First-principles data

Crystal  Symmetry  System  Method  Result  measured
Hf$_2$BiKO$_6$  Pmm2  -  PBEsol  V/N 14 Å³ per atom  -
Fe2Ni3Zn  P4/mmm  -  MACE-MPA-0 (machine-learned potential)  V/N 12 Å³ per atom  -
2H-InAs  -  -  PBEsol0  calculated VBM–CBM gap 1.0 eV  InAs (wurtzite, P63mc): band gap 0.44 eV (nanostructure, 300 K, polarized photocurrent spectroscopy)
TaMo2  P-3m1  -  PBEsol  mass density 12.90 g/cm^3; average nearest-neighbor distance 2.734 Å; cell length a 4.469 Å; length of lattice vector c 2.774 Å; average distance from the Ta site to its 8 nearest neighbors 2.755 Å  -
Fe2Co3Pd3  Pmmm  -  MACE-MPA-0 (machine-learned potential)  lowest q = 0 optical phonon frequency ν$_{opt}$ (minus sign if imaginary) 104.7 cm⁻¹  -
Cd4S3Se  P-43m  -1% uniaxial strain along [110]  HSE06@PBE  calculated VBM–CBM gap 1.7 eV  -
MoTi$_3$Si$_8$  C222  (001) plane strained biaxially by -1%  PBEsol  longest Si bond length in the first coordination shell 3.178 Å; relative change in the (001) interplanar spacing 0.367 %  -
NbKO$_3$  P4mm  (001) plane strained biaxially by -2.4%  GW (G0W0 from LDA)  calculated VBM–CBM gap 3.3 eV  -